Computed values

[r2SCAN+D3(BJ)] ordered GaP0.2As0.8(1 0 0) surface [I-4m2, no. 119], slab thickness = 7.9 Å: electron affinity = 3.97 eV
[HSE03] 1T-TiS2 [P-3m1]: calculated largest eigenvalue gap in the neighborhood of the Fermi level = 0.434 eV, calculated E_LUMO − E_HOMO = 0.434 eV; vs measured: band gap = 0.3 eV (give or take 0.1, an indirect gap, at an unstated temperature, by angle-resolved photoemission, on a nearly stoichiometric sample)
[r2SCAN meta-GGA] ordered Cd0.125Zn0.875S0.75Se0.25 [P1, no. 1], point defect P_Se (next to 4 Zn), on 1 of 4 sublattice sites: ΔE_sub = 2.16 eV
[rev-vdW-DF2] NaO(0 1 0) surface [Immm, no. 71], slab thickness = 12.1 Å: electron affinity = 2.72 eV